Calculated properties

| formula | symmetry | system | method | remark | atomic volume [Å^3/atom] | experimental value |
|---|---|---|---|---|---|---|
| NaTlS | P3m1 | - | LDA | - | 24.7 | - |
| orthorhombic V2CrMoPt8 | Fmmm | - | PBEsol | not the ground state | 14.3 | - |
| TiPtCu2 | I4/mmm | - | PET-OMAD-S (machine-learned potential) | - | 13.3 | - |
| monoclinic ZnCd2Al3Bi3Se3 | Cm | - | PBEsol | - | 28.9 | - |
| hexagonal Mg6RhIn2 | P-62m | - | SCAN | - | 20.3 | - |
| tetragonal NaCsSeO4 | I-4 | - | HSE06 | - | 23.6 | - |
| trigonal Ti3NbGa2N2 | P3m1 | - | PBEsol | - | 13.0 | - |
| monoclinic Ta3Nb3As3Sb2P | C2 | - | r2SCAN+SOC | - | 18.5 | - |
| Pb4SnS3Se2 | Imm2 | -1% biaxial strain in the (100) plane | r2SCAN | - | 27.0 | - |
| triclinic InGa5N4As2 | P1 | - | HSE06 | - | 15.2 | - |
| tetragonal Ti2Pt2InSb | I-42d | - | PET-MAD-S 1.6+D3(BJ) (machine-learned potential) | - | 19.5 | - |
| tetragonal Ti2ReB2 | P4/mbm | - | rev-vdW-DF2 | - | 11.1 | volume = 11.09 Å³/atom (diffraction) |
| monoclinic Li4AgAu3S4 | C2/m | - | PBEsol | - | 18.6 | - |
| Mg4GaSn | P4/mmm | - | r2SCAN | - | 24.1 | - |
| tetragonal CdHgZn2Se4 | P-42m | - | vdW-DF-cx | - | 26.1 | - |
| NaRhS2 | R-3m | - | PBEsol | - | 17.3 | - |